DFT results

When tantalum carbide [P63/mmc, hexagonal] is calculated with DFT (r2SCAN), the N(E) within ~0.2 eV of EF is 0.406 states/eV per atom and the average vF is 6.571 10⁵ m/s.
When TiMn2Se6 [P-3m1] (at 3 GPa) is calculated with rMS-RPBEl, the N(E) within ~0.2 eV of EF is 0.331 states/eV per atom, the spin polarization near the Fermi level is 32.28 % and the largest local magnetic moment (spin contribution) is 3.168 μ_B.
When Cr2W5 [C2/m, monoclinic] ((010) biaxial strain, ε = +2.4%) is calculated with DFT (r2SCAN), the N(E) within ~0.2 eV of EF is 0.489 states/eV per atom, the energy difference ΔE with respect to the unstrained lattice is 29.44 meV per atom and the half-trace of the in-plane stress tensor (compression negative) is 12.95 GPa.
We ran DFT (PBEsol) on Ti3Pt [Pm-3n] and found that its N(E) within ~0.2 eV of EF is 1.229 states/eV per atom.
When Ag4Mg2Sr [I4/mmm, tetragonal] (+3% [110] uniaxial strain) is calculated with r²SCAN+D3(BJ) (remark: doubtful), the N(E) within ~0.2 eV of EF is 0.333 states/eV per atom.
When Ta2Nb7 [C2/m] (at 4 GPa) is calculated with DFT-LDA, the N(E) within ~0.2 eV of EF is 1.429 states/eV per atom.
When AlB2-type TaB2 [P6/mmm] (on the lattice of MoB2) is calculated with DFT (r2SCAN), the N(E) within ~0.2 eV of EF is 0.306 states/eV per atom, the average vF is 9.538 10⁵ m/s, the Voigt–Reuss–Hill shear modulus is 221.7 GPa, the Hill-averaged Young's modulus is 554.8 GPa, the elastic stiffness constant C11 is 724.8 GPa and the elastic stiffness constant C12 is 183.1 GPa. Measurements on unstrained TaB2 (P6/mmm) find a shear modulus of 228 GPa (powder) and a Young's modulus of 550 GPa.
We ran DFT-LDA on nickel nitride [P6322, hexagonal] and found that its N(E) within ~0.2 eV of EF is 0.606 states/eV per atom.
We ran HSEsol on Cu2Gd [Imma, orthorhombic] ((001) biaxial strain, ε = -1.5%) and found that its N(E) within ~0.2 eV of EF is 0.516 states/eV per atom, its spin polarization near the Fermi level is -0.87 % and its largest local magnetic moment (spin contribution) is 7.189 μ_B.
When a sheet of VF3 is calculated with DFT (PBEsol), the N(E) within ~0.2 eV of EF is 0.870 states/eV per atom, the spin polarization near the Fermi level is 100 % and the largest local magnetic moment (spin contribution) is 1.541 μ_B.
We ran DFT (r2SCAN) on AuGa2LaPt [P4/nmm, tetragonal] and found that its N(E) within ~0.2 eV of EF is 0.503 states/eV per atom.
We ran hybrid DFT (HSE06) on Co5Ni3Pt2 [Amm2, orthorhombic] (+2.25% [010]/[001] shear strain) and found that its N(E) within ~0.2 eV of EF is 0.298 states/eV per atom, its spin polarization near the Fermi level is -27.84 % and its largest local magnetic moment (spin contribution) is 2.260 μ_B.
When Ba2PdHg3Ga4 [P-4m2] is calculated with DFT (r2SCAN), the N(E) within ~0.2 eV of EF is 0.431 states/eV per atom.
When PtTaNbTe6 [Cm] (+1.5% biaxial strain in the (001) plane) is calculated with r²SCAN+rVV10, the N(E) within ~0.2 eV of EF is 0.248 states/eV per atom, the energy difference ΔE with respect to the unstrained lattice is 2.653 meV per atom and the half-trace of the in-plane stress tensor (compression negative) is 1.020 GPa.
We ran r²SCAN+SOC on AgNb6Pd3 [Amm2, orthorhombic] and found that its N(E) within ~0.2 eV of EF is 0.724 states/eV per atom.
We ran SCAN on AsBInSb [P4/mmm, tetragonal] and found that its N(E) within ~0.2 eV of EF is 0.446 states/eV per atom and its average vF is 10.37 10⁵ m/s.
When Ge2NbW2 [P4/mbm, tetragonal] is calculated with hybrid DFT (HSE06), the N(E) within ~0.2 eV of EF is 0.605 states/eV per atom.
When RuNiF6 [R-3] (on the lattice of FeNiF6) is calculated with DFT (PBEsol), the N(E) within ~0.2 eV of EF is 0.556 states/eV per atom, the spin polarization near the Fermi level is -99.82 % and the largest local magnetic moment (spin contribution) is 1.679 μ_B.
When GaHfPdRu [F-43m, cubic] is calculated with PBEsol+SOC, the N(E) within ~0.2 eV of EF is 0.657 states/eV per atom.
When AuCaGa6 [P4/mmm, tetragonal] (at 15 gigapascals) is calculated with vdW-DF, the N(E) within ~0.2 eV of EF is 0.190 states/eV per atom.
We ran DFT (PBEsol) on Co5PdFe2 [R3m] and found that its N(E) within ~0.2 eV of EF is 1.099 states/eV per atom, its spin polarization near the Fermi level is -61.74 % and its largest local magnetic moment (spin contribution) is 2.670 μ_B.
When CoPd2 [C2/m] (spins ferromagnetic) is calculated with PBEsol+SOC, the N(E) within ~0.2 eV of EF is 1.022 states/eV per atom, the largest local magnetic moment (spin contribution) is 2.002 μ_B and the maximum magnitude of the site-projected orbital moment is 0.078 μ_B.
We ran rMS-RPBEl on HfSi4TiV2 [Pmmm, orthorhombic] and found that its N(E) within ~0.2 eV of EF is 0.627 states/eV per atom.
We ran HSEsol+SOC on WIr2Co [Ama2] and found that its N(E) within ~0.2 eV of EF is 0.413 states/eV per atom.
We ran DFT-LDA on F6HgV [R-3, rhombohedral] and found that its N(E) within ~0.2 eV of EF is 0.810 states/eV per atom, its spin polarization near the Fermi level is 99.89 % and its largest local magnetic moment (spin contribution) is 0.880 μ_B.
We ran r²SCAN+D3(BJ) on RuOCl2 [Immm] (at 6 GPa) and found that its N(E) within ~0.2 eV of EF is 0.238 states/eV per atom and its average vF is 7.349 10⁵ m/s.
When Cd2Pb2STe3 [C2/m, monoclinic] is calculated with DFT-LDA, the N(E) within ~0.2 eV of EF is 0.091 states/eV per atom.
When Ta3Cu5 [Cmmm] is calculated with DFT (PBEsol), the N(E) within ~0.2 eV of EF is 0.789 states/eV per atom.
When TiCo [Pm-3m] (+1% biaxial strain in the (110) plane) is calculated with DFT (PBEsol), the N(E) within ~0.2 eV of EF is 1.143 states/eV per atom, the average vF is 3.195 10⁵ m/s, the spin polarization near the Fermi level is 11.43 %, the largest local magnetic moment (spin contribution) is 0.760 μ_B, the energy difference ΔE with respect to the unstrained lattice is 2.092 meV per atom and the half-trace of the in-plane stress tensor (compression negative) is 2.563 GPa.
When CsF6Pt [R-3m, rhombohedral] (-2% [1-100] uniaxial strain) is calculated with DFT (r2SCAN) (remark: doubtful: the cells may differ in a second way, such as a distortion that only some of them made, so their differences needn't come from the stated change), the N(E) within ~0.2 eV of EF is 1.622 states/eV per atom, the energy difference ΔE with respect to the unstrained lattice is 0.827 meV per atom and the uniaxial tensile stress (negative in compression) is -0.460 GPa.
We ran DFT-LDA on AlK2O6Ta [Fm-3m, cubic] (-1.5% [001] uniaxial strain) and found that its N(E) within ~0.2 eV of EF is 0.591 states/eV per atom.
We ran r²SCAN+SOC on Ag2Al6MoNi [Amm2, orthorhombic] and found that its N(E) within ~0.2 eV of EF is 0.288 states/eV per atom.